{"compound": "Ge5Si3", "space_group": "#156", "system": "biaxially strained by +1% in the (0001) plane", "method": "DFT-PBEsol", "remark": "doubtful: the gap is so narrow that the bands may be crossed or inverted", "calculated minimum direct band gap [eV]": 0.133}
{"compound": "FeCl3", "system": "two-dimensional (2D) nanosheet", "method": "DFT (LDA)", "remark": "doubtful", "harmonic mean of the directional hole effective masses [m_0]": 1.893}
{"compound": "Ti2CN", "space_group": "#166", "system": "biaxially strained by -2% in the (0001) plane", "method": "DFT-PBE", "average DOS within approximately ±0.2 eV of the Fermi level [states/eV per atom]": 0.326, "energy relative to the unstrained structure [meV per atom]": 14.49, "mean biaxial stress (tension positive) [GPa]": -12.00}
{"compound": "cotunnite-type CaH2", "space_group": "Pnma", "method": "DFT-PBE", "static dielectric constant ε0": 12}
{"compound": "Na2AgSbO4", "space_group": "P-6m2", "method": "DFT-PBE", "calculated density [g/cm^3]": 4.535, "average nearest-neighbor distance [angstrom]": 2.119, "lattice parameter along the a axis [angstrom]": 3.762, "c-axis length [angstrom]": 10.15, "average nearest-neighbor distance at the 3-coordinate Ag site [angstrom]": 2.172}
{"compound": "Ag2Li4BiSb", "space_group": "P4/nmm", "system": "-1% uniaxial strain along [100]", "method": "PET-OMat-S (machine-learned potential)", "energy relative to the unstrained structure [meV per atom]": 0.293, "uniaxial stress (+ tensile, − compressive) [GPa]": -0.495}
{"compound": "Pb2BiTaS6", "space_group": "C2/m", "method": "SevenNet-l3i5 (machine-learned potential)", "mean atomic volume [A^3/atom]": 26}
{"compound": "8H-ZnS", "system": "at p = 4 GPa", "method": "DFT-PBEsol", "harmonic mean of the directional hole effective masses [m_0]": 0.396, "expt.": "ZnS (phase not stated) at ambient pressure: hole mass 0.58 m_e (300 K, zincblende and wurtzite not distinguished)"}
{"compound": "TiMoCo6", "space_group": "#187", "system": "biaxially strained by -2.4% in the (0001) plane", "method": "DFT (r2SCAN)", "lattice strain Δd/d0 of the (0001) planes [%]": 1.346}
{"compound": "HgPSeS2", "system": "two-dimensional (2D) nanosheet, constrained to the HgSbSeS2 lattice", "method": "HSE06@PBE", "valence band maximum below the vacuum level [eV]": 6.7}
{"compound": "willemite-II Si3N4", "method": "DFT-PBEsol", "remark": "without LO-TO splitting", "highest phonon wavenumber at q = 0 (without LO–TO splitting) [cm-1]": 921, "expt.": "Si3N4 (beta, P63/m): highest zone-centre phonon 1045 cm⁻¹ (ceramic, 300 K, micro-Raman)"}
{"compound": "TiSnAs2S2", "space_group": "Imm2", "method": "MACE-MPA-0 (machine-learned potential)", "mean atomic volume [A^3/atom]": 23}
{"compound": "α-Ga2O3", "space_group": "R-3c", "method": "RPBE", "remark": "doubtful: it includes the strain energy of another functional's geometry", "energy per atom referenced to the C2/m structure [meV per atom]": -11.91}
{"compound": "In2SeS", "system": "sheet, +2.4% biaxial strain in its plane", "method": "HSE06@PBE", "remark": "doubtful", "valence band maximum below the vacuum level [eV]": 6.6}
{"compound": "Te2V2O9", "space_group": "Fdd2", "method": "hybrid DFT (HSE06)", "calculated energy gap [eV]": 3.4, "expt.": "optical gap 2.0 eV (roughly, from the cutoff near 620 nm, at an unstated temperature, by optical transmission, on a single crystal)"}
{"compound": "HfTa2C3", "space_group": "C2/m", "method": "DFT-PBEsol", "average DOS within approximately ±0.4 eV of the Fermi level [states/eV per atom]": 0.279}
{"compound": "Hg3S2Te", "space_group": "#156", "method": "DFT (LDA)", "mean atomic volume [A^3/atom]": 27}
{"compound": "Fe2CoPt", "space_group": "#38", "system": "under uniaxial strain of -1.5% in the [001] direction", "method": "MACE-MPA-0 (machine-learned potential)", "mean atomic volume [A^3/atom]": 13}
{"compound": "PbSn", "space_group": "#123", "method": "r2SCAN+D3(BJ)", "E_form [eV per atom]": 0.2}
{"compound": "awaruite (Ni3Fe)", "system": "biaxially strained by +3% in the (001) plane", "method": "LAK", "remark": "doubtful", "⟨vF⟩ [10⁵ m/s]": 3.915}
{"compound": "Ag2CuIn", "space_group": "P4/mmm", "method": "MACE-MPA-0 (machine-learned potential)", "Hill shear modulus [GPa]": 21.79, "Hill-averaged Young's modulus [GPa]": 59.95, "elastic stiffness constant C11 [GPa]": 97.61, "elastic stiffness constant C12 [GPa]": 78.65, "elastic stiffness constant C13 [GPa]": 67.39, "elastic stiffness constant C33 [GPa]": 99.56}
{"compound": "RuCo2NiSi8", "space_group": "R3m", "system": "at 2.5 GPa", "method": "GFN1-xTB (tight binding)", "mean atomic volume [A^3/atom]": 14}
{"compound": "hexagonal diamond Si", "space_group": "#194", "method": "MACE-MPA-0 (machine-learned potential)", "elastic stiffness constant C44 [GPa]": 43.51, "isotropic Poisson ratio (VRH)": 0.245, "calculated Vickers hardness (empirical relation) [GPa]": 8.019, "longitudinal wave speed cL in a polycrystal [km/s]": 8.327, "shear sound speed (polycrystalline) [km/s]": 4.839, "elastic Debye temperature θD [K]": 583.5, "expt.": "Si (Fd-3m): Poisson's ratio 0.23 (polycrystal), microindentation hardness 1150 kgf/mm², longitudinal speed of sound 8.4 km/s (298 K), transverse speed of sound 5.41 km/s; Si (phase not stated): Debye temperature 645 K (listed as high-temperature value)"}
{"compound": "CuInTe2", "space_group": "#166", "method": "DFT-PBEsol", "average DOS within approximately ±0.2 eV of the Fermi level [states/eV per atom]": 0.594, "⟨vF⟩ [10⁵ m/s]": 6.651}